Simulation summary

1. alpha-Sc: DFT (PBEsol) (ρλ)_ab 13.60 10⁻¹⁶ Ω m², c-axis resistivity scaling figure of merit (ρ0λ) 5.057 10⁻¹⁶ Ω m²
2. tetragonal Ga2AlPSb2 (space group I-4m2): PET-OMat-S (machine-learned potential) polycrystalline shear modulus in the Voigt-Reuss-Hill approximation 32.66 GPa, polycrystalline Young's modulus (Hill) 81.14 GPa, elastic stiffness constant C11 103.6 GPa, elastic stiffness constant C12 19.06 GPa, elastic stiffness constant C13 36.08 GPa, elastic stiffness constant C33 82.53 GPa
3. antifluorite Na2S, (001) biaxial strain, ε = +2%: PBEsol on HSE06 bands with spin–orbit coupling orientation-averaged electron mobility at 300 K 77.88 cm²/Vs, electron mobility (strain-plane average, 300 K) 78.07 cm²/Vs, mobility of electrons along the normal to the strained plane at T = 300 K 77.50 cm²/Vs
4. tetragonal Hf2MoTiN4 (space group I4/mmm): PET-OMat-S (machine-learned potential) polycrystalline shear modulus in the Voigt-Reuss-Hill approximation 110.1 GPa, polycrystalline Young's modulus (Hill) 291.1 GPa, elastic stiffness constant C11 528.6 GPa, elastic stiffness constant C12 140.4 GPa, elastic stiffness constant C13 132.7 GPa, elastic stiffness constant C33 582.6 GPa
5. TaNb2CN2 (space group P3m1): DFT (PBEsol) mean density of states in a window of roughly ±0.2 eV centred on EF 0.397 states/eV per atom, polycrystalline shear modulus in the Voigt-Reuss-Hill approximation 208.1 GPa, polycrystalline Young's modulus (Hill) 514.9 GPa, elastic stiffness constant C11 587.2 GPa, elastic stiffness constant C12 207.2 GPa, elastic stiffness constant C13 134.6 GPa
6. Cr3Si-type Ti3Hg: DFT (PBEsol) (remark: without LO-TO splitting) highest optical phonon frequency at Γ 327 cm^-1
7. SrGaSiH (space group P3m1), -1% biaxial strain in the (0001) plane: DFT (PBE) electron band mass 0.28 m0
8. rocksalt ZrN: DFT (LDA) average volume per atom 11.5 Å³/atom; vs measured: volume = 11.99 Å³/atom (diffraction)
9. tetragonal AgAl4 (space group I4/mmm): DFT (PBEsol) c-axis resistivity scaling figure of merit (ρ0λ) 10.07 10⁻¹⁶ Ω m²
10. rocksalt BaTe (space group Fm-3m), uniaxial strain ε = -1.5% along [110]: DFT (PBEsol) (remark: doubtful) electron band mass 0.35 m0
11. orthorhombic W2PdB2 (space group Immm): PET-OMat-S (machine-learned potential) average volume per atom 11.5 Å³/atom
12. AlB2P3 (space group Imm2): DFT (PBEsol) polycrystalline longitudinal sound velocity 9.598 km s⁻¹, shear sound speed (polycrystalline) 5.798 km s⁻¹, elastic Debye temperature θD 789.2 K